Calculated properties

Ga₂ZnLiSc₄ (P4/mmm, #123); DFT (PBEsol); V/N: 18.3 Å³ per atom
C18H10Cl2O2Se2 (P-1); rVV10; V/N: 11.3 Å³ per atom
Bi₂O₂Se (I4/mmm, #139); PET-OMAD-S+D3(BJ) (machine-learned potential); V/N: 17.6 Å³ per atom; vs lab value: volume = 18.49 Å³/atom (diffraction)
Mo₂Nb₂CN₂ (Imm2, #44); r2SCAN meta-GGA; V/N: 11.6 Å³ per atom
Ga₇PAs₆ (R3m, #160); r2SCAN meta-GGA; V/N: 22.4 Å³ per atom
Ni₃MnS₄ (P4̄3m, #215); PET-OMat-S (machine-learned potential); V/N: 17.2 Å³ per atom
AgSnTlS3 (Cmcm); DFT (PBEsol); V/N: 22.5 Å³ per atom
Ga₂Mn₂Y₂B (C2/m, #12), (100) in-plane biaxial strain of -0.5%; r2SCAN meta-GGA; V/N: 16.5 Å³ per atom
Mn₂RhIr₅Zr₈ (Cm, #8); r2SCAN meta-GGA (remark: doubtful); V/N: 18.5 Å³ per atom
skutterudite Ru₄LaSb₁₂; r²SCAN+rVV10; V/N: 23.8 Å³ per atom
ordered NbTe₀.₂₅S₁.₇₅ (P3m1, #156); r²SCAN+D3(BJ); V/N: 20.4 Å³ per atom
PbCu₃ (Pmmn, #59); DFT (PBEsol); V/N: 15.3 Å³ per atom
Ni₃CoMgO₈ (R3̄m, #166), (112̄0) in-plane biaxial strain of +3%; r2SCAN meta-GGA; V/N: 10.5 Å³ per atom
Hg6S2SeTe3 (C2/m); r2SCAN meta-GGA; V/N: 25.2 Å³ per atom
AlIn₅P₅Sb (Pmm2, #25), uniaxially strained by -2% along [100]; DFT (PBEsol); V/N: 25.6 Å³ per atom
NiCoZr₂Si₂ (C2/m, #12), uniaxially strained by -0.75% along [100]; r2SCAN meta-GGA; V/N: 14.6 Å³ per atom